We ran DFT (r2SCAN) on triclinic TcPd15Se32 (P1, triclinic) (no spin) and found that its D_calc is 7.00 g/cm^3, its energy of cohesion is 3.39 eV atom⁻¹ and its Fermi-level density of states is 0.207 per eV per atom. When the trirutile WCr2O6 (110) surface is calculated with r2SCAN+U (remark: with the H2O split), the adsorption energy E_ads of H2O on a surface metal or metalloid cation is -2.50 eV. We ran DFT (r2SCAN) on orthorhombic InRh2Y2 (Immm, orthorhombic) and found that its volume per atom is 21 A^3/atom. When tetragonal VTi2O6 (P4_2/mnm, tetragonal) is calculated with r2SCAN+U+rVV10, the volume per atom is 10 A^3/atom. When monoclinic Ta8NaCs15I48 (Cm, monoclinic) is calculated with r2SCAN+rVV10, the volume per atom is 42 A^3/atom. When Ge_In in orthorhombic InMg2SbN4 (Pmn2_1, orthorhombic) is calculated with a hydrogen-like model (on r2SCAN's band mass) (remark: a hydrogen-like estimate), the HSE06 donor charge transition level below the conduction band minimum is 0.03 eV and the HSE06 depth of the defect's deepest level from the nearer band edge is 0.03 eV. We ran GW (G₀W₀@r2SCAN) on rhombohedral thallium bismuth telluride (R-3m, rhombohedral) (start: r²SCAN) and found that its calculated E_gap is 0.8 eV. We ran HSE06 with spin-orbit coupling where it matters, at 300 K on trigonal Sn2SrBa3O6 (P-3m1, trigonal) and found that its HSE06 electron DOS mass is 1.04 m_0. We ran r2SCAN+rVV10 on tetragonal BiAcSe (I4/mmm, tetragonal) and found that its bulk modulus B_0 is 61 GPa. We ran DFT (r2SCAN) on diyttrium carbide electride (R-3m, rhombohedral) and found that its largest atom-resolved magnetic moment is 0.02 μ_B, its saturation magnetization is 0.05 T and its unsigned degree of spin polarisation at E_F is 4 %. We ran DFT (r2SCAN) on the cubic BiRh3H (111) surface (Pm-3m, cubic) and found that its surface energy per unit area is 1.1 J m⁻². We ran DFT (r2SCAN) on the tetragonal Li2GeVO5 (101) surface (P4/nmm, tetragonal) and found that its H2 adsorption energy ΔE_ads in the molecular state from r2SCAN is -0.13 eV. We ran DFT (r2SCAN) on Be_i in monoclinic Zr5O2N (C2/c, monoclinic) and found that its Be binding energy (one added atom) is -1.37 eV, its volume change on inserting one Be atom is 8.5 Å^3 and its total magnetic moment of the cell with one extra Be atom relative to the pristine cell is 0.00 μ_B. When hexagonal Cu3LaSi2 (P6/mmm, hexagonal) is calculated with DFT (r2SCAN), the volume per atom is 16 A^3/atom. When tetragonal Zr4O5N2 (I4cm, tetragonal) is calculated with derived from HSE06, and from the study of self-trapping (r2SCAN+rVV10, with the carrier's self-interaction removed), with any spin-orbit correction, the calculated conduction band minimum relative to the small hole polaron level, with any spin-orbit correction to E_g is 2.95 eV. We ran DFT (r2SCAN) on the cubic Au16PdY15 (311) surface (Fm-3m, cubic) and found that its surface energy per unit area is 1.1 J m⁻². When Cs2CuNbS4 (Fddd) is calculated with DFT (r2SCAN), the formation energy from the elements is -1.3 eV atom⁻¹. When trigonal CuRu15B24 (P3m1, trigonal) is calculated with DFT (r2SCAN), the formation energy from the elements is -0.3 eV atom⁻¹. When rhombohedral InGaB2O6 (R-3, rhombohedral) is calculated with DFT (r2SCAN), the shallow-donor binding energy in the hydrogenic effective-mass approximation is 104.8 meV, the a_B* of a hydrogen-like donor is 7.3 Å and the static relative permittivity ε_r screening a point charge is 9.6. We ran DFT (r2SCAN) on the monoclinic Nb4Li2O11 (201) surface (C2/c, monoclinic) and found that its surface energy per unit area is 0.9 J m⁻². We ran DFT (r2SCAN) on rhombohedral MgSc2O (R-3m, rhombohedral) and found that its formation energy from the elements is -1.6 eV atom⁻¹. We ran G₀W₀@r2SCAN on orthorhombic ordered GeSe0.5S0.5 (Pmc2_1, orthorhombic) (start: r²SCAN) and found that its smallest direct quasiparticle gap from G0W0 on top of r2SCAN is 1.73 eV and its energy of the minimum direct gap above E_g in r²SCAN-based G₀W₀ is 0.02 eV. Measurements on GeSe0.5S0.5 (alloy, Pnma) find a smallest direct gap of 1.38 eV (polarised absorption and photoreflectance). When defect chalcopyrite In2HgTe4 is calculated with r2SCAN+rVV10, the modulus of elasticity in shear is 15 GPa and the Young's modulus is 38 GPa. When chalcopyrite ZnSnAs2 (I-42d) is calculated with HSEsol, the magnetic moment per atom is 0.0 μB/atom. We ran G₀W₀@r2SCAN on orthorhombic barium orthosilicate and found that its calculated E_g (G0W0) is 7.52 eV. When the orthorhombic ordered TiGe1.5Si0.5 (113) surface (Pmma, orthorhombic) is calculated with DFT (PBEsol), the work function Φ is 4.5 eV. When V_Ni (q = 0) in orthorhombic PtNi4Y (Cmmm, orthorhombic) (Ni-rich) is calculated with DFT (r2SCAN), the energy of formation is 1.0 eV. We ran r2SCANh on BeSiAsP (Cc) and found that its formation energy from the elements is -0.4 eV atom⁻¹. We ran DFT (r2SCAN) on hcp barium (P6_3/mmc, hexagonal) and found that its formation energy from the elements is 0.0 eV atom⁻¹. We ran DFT (r2SCAN) on tetragonal Sn3Ni12Sc (P4/mmm, tetragonal) (remark: the magnetic order is undecided) and found that its largest atom-resolved magnetic moment is 0.34 μ_B, its saturation magnetization is 0.06 T, its unsigned degree of spin polarisation at E_F is 51 % and its energy by which FM order is favored over the best competing order is 0.0 meV per magnetic atom. When the monoclinic Ca8Mg8SiO32As7F8 (201) surface (C2, monoclinic) is calculated with DFT (r2SCAN) (remark: perhaps lowered by a distortion), the surface energy per unit area is 0.7 J m⁻². We ran DFT (r2SCAN) on interstitial H in ScHf6N8 (Fm-3m) (remark: sensitive to the k-mesh) and found that its H binding energy (one added atom) is -0.15 eV.